DFT results

A neutral missing chromium atom in tetragonal intermetallic CrAl in P4/nmm (supercell size: 32 atoms, chemical potential limit: Al-rich) was studied in r2SCAN (remark: doubtful: the cells may be in different spin or electronic states, so their differences needn't come from the stated change), where its formation enthalpy equals -0.04 eV.

A neutral missing tin atom (site 3 of 3) in monoclinic ordered Sn0.5Ge0.5 in P21 (24-atom supercell) was studied in PBEsol, where its calculated gap between the highest occupied and lowest unoccupied levels equals 0.000 eV.

Within HSE06, trigonal Cd6SSe5 in P31m is found to have a calculated energy gap of 1.61 eV.

A free-standing 2D crystal of trigonal TiSe2 (titanium selenide) in P-3c1 (2-layer slab) was studied in rev-vdW-DF2, where its density of states within about 0.2 eV of the Fermi energy equals 0.190 states/eV per atom.

The (100) surface of orthorhombic YPt2Si (yttrium platinum silicide) in Pnma (film 10.9 angstroms in thickness) was studied in r2SCAN+SOC, where its γ_surf equals 1.91 J m⁻².

monoclinic InSbSTe2 in Pm was studied in MS-PBEl, where its average electron effective mass equals 0.22 m0.

Within r2SCAN, tetragonal intermetallic AgAuIn2Sn2 in P-4m2 (remark: doubtful) is found to have a density of states within about 0.4 eV of the Fermi energy of 0.335 states/eV per atom.

Sn substituting for Ge (next to 2 Ge and 2 Si) in SiGe in P-4m2 (1 in 32) was studied in GW (G0W0 from r2SCAN), where its calculated largest E_g near the Fermi energy equals 0.698 eV and its calculated gap between the highest occupied and lowest unoccupied levels equals 0.698 eV. In the lab, Si0.5Ge0.5 (alloy, amorphous) shows an optical gap of 1.45 eV (film, hydrogenated a-Si,Ge:H, about 50 at.% Ge, glow discharge, Tauc plot).

Within HSE06, Ce substituting for Ta (site 1 of 2) in BiTaO4 in P-1 (1 in 4) is found to have a calculated largest E_g near the Fermi energy of 2.245 eV, a calculated gap between the highest occupied and lowest unoccupied levels of 0.567 eV, a total spin magnetic moment of the cell of 1 μB and a largest atomic spin magnetic moment of 0.221 μB. In experiments on undoped BiTaO4 (P-1), the band gap is 3.06 eV (powder, UV-vis diffuse reflectance).

Within HSE06, the (010) surface of monoclinic Na2HgF4 (sodium mercury fluoride) in C2/m (film 6.8 angstroms in thickness) is found to have a calculated minimum direct band gap of 4.314 eV.

A neutral nitrogen interstitial in monoclinic ordered Sc2AsSe0.5S0.5 in P2/m (32-atom cell, μ_i = μ_i(pure element)) was studied in BEEF-vdW (remark: doubtful: it includes the strain energy of another functional's geometry), where its formation enthalpy equals 0.83 eV.

trigonal CsScCdCl6 (cesium scandium cadmium chloride) in P312 was studied in r2SCAN, where its mean atomic volume equals 33.7 Å^3/atom.

orthorhombic intermetallic LaIrAl2 in Cmcm was studied in optB88-vdW, where its density of states within about 0.2 eV of the Fermi energy equals 0.703 states/eV per atom.

Within PBEsol, cubic Zr3Zn2O (zirconium zinc oxide) in P4132 is found to have an E_form of -1.12 eV atom⁻¹.

A bismuth substitutional on germanium in tetragonal Sc4Ge2O in I4/mmm (1 of 10 replaced) was studied in r2SCAN+SOC (remark: doubtful: it includes the strain energy of another functional's geometry), where its ΔE_sub equals 0.58 eV.

Within PBEsol, a neutral copper-on-cobalt antisite defect (site 2 of 2) in orthorhombic intermetallic Co2NiCu5 in Pmm2 (32-atom supercell) is found to have a density of states within about 0.4 eV of the Fermi energy of 0.775 states/eV per atom, a spin polarization around the Fermi energy of -40.11 %, a total spin magnetic moment of the cell of 11.4 μB and a largest atomic spin magnetic moment of 1.608 μB.

A neutral O interstitial in Ba3Sc2ZrO9 in P-3m1 (30-atom cell) was studied in HSE06, where its density of states within about 0.4 eV of the Fermi energy equals 0.499 states/eV per atom.

Ga5PAs2Sb2 in Cm was studied in r2SCAN, where its direction-averaged hole mass m_h (harmonic mean) equals 0.102 m0.

The (110) surface of SrZnSn2 in P21/m (9.8 Å film) was studied in HISS (remark: doubtful: the cells may differ in a second way, such as a distortion that only some of them made, so their differences needn't come from the stated change), where its density of states within about 0.2 eV of the Fermi energy equals 0.281 states/eV per atom.

A free-standing 2D crystal of monoclinic MnV2S6 (manganese vanadium sulfide) in C2/m (1L) was studied in optPBE-vdW (remark: doubtful: it includes the strain energy of another functional's geometry), where its E_form equals -0.84 eV atom⁻¹.

Within PET-OMAD-S (machine-learned potential), a neutral missing selenium atom (site 5 of 9) in triclinic TaHf4SSe9 in P1 (30-atom cell, μ_i = μ_i(pure element)) (remark: doubtful: it includes the strain energy of another functional's geometry) is found to have a formation enthalpy of 3.06 eV.

A free-standing 2D crystal of monoclinic Tl2HfSe3 (thallium hafnium selenide) in P21/m (2-layer slab) was studied in r2SCAN+rVV10, where its direction-averaged hole mass m_h (harmonic mean) equals 0.430 m0.

monoclinic ordered Ba0.5Sr0.5AuAs0.75P0.25 in C2 was studied in HSE06, where its calculated energy gap equals 0.00 eV.

A niobium substitutional on tantalum in hexagonal intermetallic TaIrCo in P63/mmc (16.7% Nb doping) was studied in LDA, where its density of states within about 0.4 eV of the Fermi energy equals 0.688 states/eV per atom.